{"compound": "CoGe", "space_group": "Pm-3m, cubic", "system": "no spin", "lab value": "CoGe (Ni3Sn4 type, C2/m): density = 8.24 g/cm³ (pycnometric)", "method": "GGA-PBE", "cell parameter a [Å]": 2.917, "mass density [g/cm3]": 8.802, "average nearest-neighbor distance [Å]": 2.526}
{"compound": "tetragonal SiS2", "space_group": "I-42d", "lab value": "volume = 21.34 Å³/atom (diffraction)", "method": "GGA-PBEsol", "volume per atom [Å³ per atom]": 21.7}
{"compound": "AgAsSr", "space_group": "P63/mmc, hexagonal", "system": "+2.4% uniaxial strain along [1-100], other dimensions held", "method": "MACE-MPA-0 (machine-learned potential)", "lowest zone-center optical phonon frequency (negative if imaginary) [cm^-1]": 56.07}
{"compound": "AlBBaF2O3", "space_group": "P-62c, hexagonal", "lab value": "a = 4.888, c = 9.403 Å (single crystal, 296 K, single-crystal X-ray diffraction)", "method": "r²SCAN", "cell parameter a [Å]": 4.888, "cell length c [Å]": 9.345, "mass density [g/cm3]": 4.484, "average nearest-neighbor distance [Å]": 1.729, "smallest first-neighbour distance of oxygen [Å]": 1.374, "longest center-to-vertex distance in the O coordination polyhedron [Å]": 1.374}
{"compound": "B2 TiRu", "space_group": "Pm-3m", "method": "GGA-PBEsol", "electronic density of states near the Fermi level (within about 0.2 eV) [states/eV per atom]": 0.254, "mean Fermi speed [10⁵ m/s]": 7.322, "Voigt–Reuss–Hill shear modulus [GPa]": 116.3, "E_Hill [GPa]": 299.4, "elastic modulus C11 [GPa]": 447.9, "elastic modulus C12 [GPa]": 127.8}
{"compound": "rutile TiO2", "space_group": "P42/mnm", "system": "-3% biaxial strain in the (100) plane", "lab value": "unstrained TiO2 (rutile, P42/mnm): band gap = 3.1 eV", "method": "WC", "computed band-gap energy [eV]": 2.01}
{"compound": "NaP2BiSe6", "space_group": "P21", "system": "-0.5% biaxial strain in the (001) plane", "method": "GGA-PBE", "directional harmonic mean hole mass ⟨1/mh*⟩⁻¹ [m₀]": 1.470, "strain-induced change in total energy [meV per atom]": 0.181, "direction-averaged in-plane stress σip (positive for tension) [GPa]": -0.177}
{"compound": "1T-Se2Sn", "space_group": "P-3m1, trigonal", "system": "+1.5% biaxial strain in the (0001) plane", "lab value": "unstrained Se2Sn (P-3m1): a = 3.81, c = 6.14 Å (single crystal); unstrained Se2Sn (trigonal, P-3m1): density = 6.01 g/cm³", "method": "PBE+D3(BJ)", "cell parameter a [Å]": 3.899, "cell length c [Å]": 5.896, "mass density [g/cm3]": 5.918, "average nearest-neighbor distance [Å]": 2.747, "smallest first-neighbour distance of selenium [Å]": 2.747, "longest center-to-vertex distance in the Se coordination polyhedron [Å]": 2.747}
{"compound": "trigonal Se", "system": "+1.6% biaxial strain in the (10-10) plane", "lab value": "unstrained Se (P3121): volume = 27.26 Å³/atom (diffraction)", "method": "PET-OMat-S+D3(BJ) (machine-learned potential)", "volume per atom [Å³ per atom]": 25.6}
{"compound": "Br6CdCs2Pb", "space_group": "P4/mmm, tetragonal", "method": "PET-OMat-S (machine-learned potential)", "Voigt–Reuss–Hill shear modulus [GPa]": 8.58, "E_Hill [GPa]": 22.52, "elastic modulus C11 [GPa]": 41.59, "elastic modulus C12 [GPa]": 8.24, "elastic modulus C13 [GPa]": 9.70, "elastic modulus C33 [GPa]": 41.88}
{"compound": "PbS3SeW", "space_group": "P3m1, trigonal", "method": "rev-vdW-DF2", "E_form [eV atom⁻¹]": -0.18}
{"compound": "GeO8SiSn2", "space_group": "Pm, monoclinic", "system": "+1.5% biaxial strain in the (001) plane, other dimensions held", "method": "rigid-ion Morse (force field)", "strain-induced change in total energy [meV per atom]": 7.680, "direction-averaged in-plane stress σip (positive for tension) [GPa]": 7.629}